Computed values

r2SCAN+D3(BJ) predicts that a lithium-on-magnesium substitution (LiMg) (13-fold site) in Mg₃Sc₄Cu [P4/mmm] (substituted fraction x = 1/12) has a ΔE_sub of 0.57 eV.
r2SCAN+D3(BJ) gives an oxygen-on-selenium substitution (OSe) (site 2 of 2) in 4Hb-tantalum diselenide [P6₃/mmc] (substituted fraction x = 1/24) a unit-cell edge length a of 3.443 Å, a lattice constant c of 25.25 Å, an average nearest-neighbor distance at the 3-coordinate dopant site of 2.097 Å and a relative variation of the volume per atom of -1.240 %.
r²SCAN predicts that an iron-on-copper substitution (FeCu) in PtCu₃ [Pm3̄m] (substituted fraction x = 1/24) has a unit-cell edge length a of 3.687 Å, an average nearest-neighbor distance at the 12-coordinate dopant site of 2.612 Å and a relative variation of the volume per atom of 0.316 %.
PBEsol predicts that Mo₂Ir₃Co₃ [Amm2] has a N(E) within ~0.4 eV of EF of 0.807 states/eV per atom, a spin polarization ratio near the Fermi energy of 3.29 % and a maximum local spin moment of 0.596 μB.
r²SCAN gives AgPdPb₈ [C222] a computed energy gap of 0.00 eV.
LDA predicts that a platinum-on-iridium substitution (PtIr) in Ru₃Ir₂Co [P3̄m1] (dopant: Pt, 25%) has a N(E) within ~0.4 eV of EF of 1.160 states/eV per atom, a spin polarization ratio near the Fermi energy of -2.82 %, a total spin moment per cell of 1.732 μB and a maximum local spin moment of 0.949 μB.
r²SCAN predicts that a (100)-oriented SrPtGa₃ surface [I4mm] (13.1-Å-thick slab) has a work function φ of 3.80 eV.
LDA predicts that a (100)-oriented CaTl₂Br₄ surface [C2/m] (12.2-Å-thick slab) (remark: doubtful: it includes the strain energy of another functional's geometry) has a surface energy of 0.10 J m-2.
r²SCAN gives ordered Mg₀.₂Cd₀.₈S₀.₆Se₀.₄ [R3m] a conduction-band effective mass of 0.15 m_0.
r²SCAN gives the (100) surface of La5CoAu2 [Pbam] (13.5 Å film) a surface energy of 0.69 J m-2.
r²SCAN gives the (110) surface of Ta5Mo4 [I4/mmm] (13.6 Å film) a work function φ of 4.76 eV.
HSE06 predicts that a tin-on-aluminum substitution (SnAl) (next to 3 Ni and 3 Pd) in Zr₂PdNi₃Al₂ [P3m1] (substituted fraction x = 1/8) (remark: doubtful: it includes the strain energy of another functional's geometry) has a ΔE_sub of 0.44 eV.
r2SCAN+rVV10 predicts that a (110)-oriented Pt₂NiCu₃ surface [C2/m] (10.1-Å-thick slab) has a work function φ of 4.81 eV.
r2SCAN+rVV10 predicts that a (112̄0)-oriented TiPdGe surface [P6₃mc] (8.4-Å-thick slab) has a work function φ of 4.45 eV.
HSE06 gives a film with its surfaces parallel to the (101̄0) planes of CaZnPb (≈12 Å thick, Zn → Ga substitution at the outermost Zn sites) a work function φ of 4.55 eV.
r²SCAN predicts that Ba substituting for La in La2Pt3GaSi4 [C222] (1 in 6) has a unit-cell edge length a of 6.092 Å, a b-axis length of 6.102 Å, a lattice constant c of 10.02 Å, an average nearest-neighbor distance at the 16-coordinate dopant site of 3.328 Å and a relative variation of the volume per atom of 1.218 %.
PBEsol predicts that W₂ReMoSn₂ [Cmcm] has a N(E) within ~0.4 eV of EF of 0.435 states/eV per atom, a Hill shear modulus of 88.23 GPa, a Hill-averaged Young's modulus of 225.4 GPa, a max. Γ phonon freq. (computed cell) of 236.1 cm-1, a mixing enthalpy with respect to I4/mmm WMoSn and I4/mmm WReSn of -12.71 meV/atom and a Poisson's ratio νH in the Hill approximation of 0.278.
HSE06 gives Hg substituting for Zn (site 3 of 3) in Zn7Al [P-6m2] (1 in 21) a N(E) within ~0.4 eV of EF of 0.178 states/eV per atom.
r²SCAN predicts that a cobalt-on-platinum substitution (CoPt) (site 1 of 3) in Zr₃Pt₄ [R3̄] (substituted fraction x = 1/16) has a N(E) within ~0.4 eV of EF of 0.604 states/eV per atom.
r2SCAN+rVV10 predicts that a 2D slab of ordered HfS₁.₅Se₀.₅ [Pm] (2 ML) has a mh* (harmonic average over directions) of 0.245 m_0.
rMS-RPBEl gives Ta2WMo8 [C2/m] (remark: doubtful: it includes the strain energy of another functional's geometry) a heat of formation of -0.08 eV/atom.
HSE06 predicts that a neutral carbon interstitial (Cᵢ) in RhCu₇ [Fm3̄m] (rhodium-rich, 32 atoms/cell) (remark: doubtful: it includes the strain energy of another functional's geometry) has a defect formation energy of 1.87 eV.
HSE06@PBE predicts that a 2D slab of ordered Sn₀.₅Ge₀.₅Sb₂Te₄ [C2/m] (2 ML) has an electron affinity χ of 4.04 eV.
PBEsol0 predicts that an yttrium-on-lanthanum substitution (YLa) (site 1 of 4) in H-type lanthanum disilicate [P1̄] (substituted fraction x = 1/8) has a computed widest DOS gap near the Fermi level EF of 7.330 eV and a computed energy separation between the highest filled and lowest empty states of 7.330 eV.
optB88-vdW predicts that a neutral platinum-on-bismuth antisite defect (PtBi) (site 1 of 2) in Sr₈PtBi₅ [I4̄] (supercell of 28 atoms) has a N(E) within ~0.4 eV of EF of 0.501 states/eV per atom.
PBEsol gives the (100) surface of Cu7Al3 [C2/m] (6.4 Å film) a surface energy of 1.78 J m-2.
r2SCAN+D3(BJ) predicts that a barium-on-strontium substitution (BaSr) in strontium yttrium oxide [Cmcm] (substituted fraction x = 1/4) has a computed widest DOS gap near the Fermi level EF of 3.624 eV and a computed energy separation between the highest filled and lowest empty states of 3.624 eV. As measured, undoped SrY2O4 (Pnma) has a band gap of 6.1 eV (vacuum-ultraviolet reflectance).
evGW@r2SCAN predicts that stibnite (antimony trisulfide) has a computed widest DOS gap near the Fermi level EF of 1.728 eV and a computed energy separation between the highest filled and lowest empty states of 1.728 eV. In the lab, it shows a band gap of 1.7 eV (orthorhombic, 300 K).
HSE03 predicts that 1T'-tantalum ditelluride has a N(E) within ~0.4 eV of EF of 0.323 states/eV per atom.
HSE06 gives a (001)-oriented ZrTiN surface [C2/m] (14.8-Å-thick slab) a computed energy gap of 0.00 eV.
EV93 predicts that a (100)-oriented CsAuTe₂Se surface [C2/c] (9.7-Å-thick slab) has a VBM depth below vacuum of 3.98 eV.
LDA predicts that a (001)-oriented beta-osmium tetraphosphide surface (18.7-Å-thick slab) has a VBM depth below vacuum of 5.36 eV.